{"compound": "rock-salt CaS", "space_group": "Fm-3m", "system": "(001) surface, 14.1 Å film", "method": "PW91", "calculated min. direct gap [eV]": 2.478, "experiment": "bulk CaS (Fm-3m): smallest direct gap 5.3 eV"}
{"compound": "Pb7S6Se", "space_group": "C2/m", "system": "(100) surface, film 8.6 angstroms in thickness", "method": "HSE06@PBE", "calculated min. direct gap [eV]": 1.179}
{"compound": "SnGeO4", "space_group": "Cmmm", "method": "GLLB-SC", "calculated min. direct gap [eV]": 2.419}
{"compound": "Ge2SSe", "space_group": "P21/m", "system": "two-dimensional structure, layer count 4", "method": "rev-vdW-DF2", "calculated min. direct gap [eV]": 1.161, "experiment": "bulk Ge2SSe (alloy, Pnma): smallest direct gap 1.38 eV (polarised absorption and photoreflectance)"}
{"compound": "LiCl", "system": "slab model of the (110) surface, t ≈ 7 Å, outermost Li atoms replaced with Ag", "method": "HSE06@PBE", "calculated min. direct gap [eV]": 3.836}
{"compound": "In2Si2O7", "space_group": "C2/m", "method": "HSE06@PBE", "calculated min. direct gap [eV]": 4.768}
{"compound": "K4SeTe", "space_group": "R-3m", "method": "PBEsol+D3(BJ)", "calculated min. direct gap [eV]": 2.025}
{"compound": "GaAlN2", "space_group": "P3m1", "system": "(11-20) surface, 4.8 Å film", "method": "PBE", "calculated min. direct gap [eV]": 1.525}
{"compound": "BiSbS3", "space_group": "R3m", "method": "r²SCAN+rVV10", "calculated min. direct gap [eV]": 0.554}
{"compound": "CuPt-ordered Ga2PAs", "space_group": "R3m", "system": "(11-20) surface, 7.8 Å film", "method": "PBE", "calculated min. direct gap [eV]": 1.483, "experiment": "GaP0.5As0.5 (alloy, F-43m): smallest direct gap 2.04 eV (polycrystal, 1e+17 carriers per cm³, 300 K, electroreflectance)"}
{"compound": "molybdomenite (PbSeO3)", "system": "two-dimensional structure, layer count 1", "method": "rVV10", "calculated min. direct gap [eV]": 3.677, "experiment": "bulk PbSeO3 (P21/m): band gap 3.17 eV"}
{"compound": "In2AlP2Sb", "space_group": "Imm2", "system": "(010) surface, film 4.2 angstroms in thickness", "method": "PBE", "calculated min. direct gap [eV]": 0.931}